Computed values

Mn$_8$N (Fm$\bar{3}$m, #225); PET-OMat-S (machine-learned potential); isotropic shear modulus μ (Hill approximation) 100.5 GPa; Young's modulus (Voigt–Reuss–Hill average) 243.7 GPa; elastic stiffness c11 242.5 GPa; elastic stiffness c12 90.72 GPa; elastic stiffness c44 121.2 GPa; Voigt-Reuss-Hill Poisson ratio ν$_{VRH}$ 0.213
Mg$_4$Rh$_2$Ag$_3$ (P$\bar{3}$m1, #164), (10$\bar{1}$0) surface, 7.7 Å film; HSE06; mean density of states in a window of roughly ±0.2 eV centred on E$_F$ 0.266 states/eV per atom
Pb3SnSSe3 (P1), neutral S-on-Pb antisite (site 2 of 3), 32-atom cell; LDA (remark: doubtful: the cells may differ in a second way, such as a distortion that only some of them made, so their differences needn't come from the stated change); theoretical widest DOS gap near the Fermi level E$_F$ 0.272 eV; theoretical gap between the highest occupied and lowest unoccupied levels 0.272 eV
ordered In$_{0.8}$Al$_{0.1}$Ga$_{0.1}$P$_{0.6}$Sb$_{0.4}$ (C2, #5); r2SCAN; formation energy from the elements -0.29 eV atom⁻¹
In$_3$Ga$_3$PAs$_5$ (Cm, #8); HSE06; formation energy from the elements -0.38 eV atom⁻¹
cadmium oxide (Pm$\bar{3}$n, #223); HSE06; mean atomic volume 20.3 Å³ per atom [measured: CdO (Fm-3m): volume = 12.94 Å³/atom (diffraction)]
HfZrAu10Ag4 (Cmmm); vdW-DF-cx (remark: doubtful: it includes the strain energy of another functional's geometry); formation energy from the elements -0.24 eV atom⁻¹
Gd$_2$SCl$_4$ (C2/c, #15), (001) surface, 3.4 Å film; r2SCAN; magnetic moment per atom 2.00 Bohr magnetons per atom
Cs$_2$Hg$_3$Ge$_2$S$_8$ (P$\bar{1}$, #2), (001) surface, 8.5 Å film; r2SCAN; surface energy per unit area 0.31 J m⁻²
Ti2TaMn3 (P4/mmm); r2SCAN; mean atomic volume 13.4 Å³ per atom
Au$_3$SnP$_7$ (P2$_1$/m, #11), antimony substitutional on tin, 1 in 4; HSE06; substitution energy 1.12 eV
FrPbF3 (Pm-3m); r2SCAN; cell parameter a 4.854 Å
PbCd$_2$SeTe$_2$ (Cm, #8), (010) surface, 6.8 Å film; HSE12s; CBM depth below vacuum 3.57 eV
Ba$_4$Ga$_3$Ge (Pmm2, #25), neutral gallium vacancy defect (site 1 of 3), 32-atom cell, from the pure elements; PBEsol; E$_{form}$ 1.15 eV
V$_2$MoS$_6$ (C2/m, #12); vdW-DF2; mean density of states in a window of roughly ±0.2 eV centred on E$_F$ 0.414 states/eV per atom
Mg3Cd3S5Te (Cm), As substituting for S (site 3 of 5), 1 in 15; r2SCAN+D3(BJ)-ATM (remark: doubtful: it includes the strain energy of another functional's geometry); substitution energy 2.64 eV